Computed values

SnCdPb2Se2S2 (space group Pm) (+1.6% equibiaxial strain in (100)) was studied in HSE06 hybrid DFT, where its calculated Eg (direct) equals 0.372 eV.

Within HSE06 hybrid DFT, Al3InP2As2 (space group R3m) is found to have a calculated Eg (direct) of 2.517 eV.

In experiments on Zn3CdO4 (alloy, P63mc), the band gap is 2.46 eV (film, near-band-edge luminescence). Zn3CdO4 (space group P-4m2) (-2.25% equibiaxial strain in (001)) was studied in HSE06 hybrid DFT, where its calculated Eg (direct) equals 1.773 eV, its 50th-percentile optical transition energy equals 9.352 eV, its strain-induced change in total energy equals 4.207 meV atom⁻¹ and its average of the two in-plane principal stresses (tension taken as positive) equals -2.255 GPa.

Within optB88-vdW, C2H6N10S2 (space group P-1) is found to have a calculated Eg (direct) of 2.333 eV.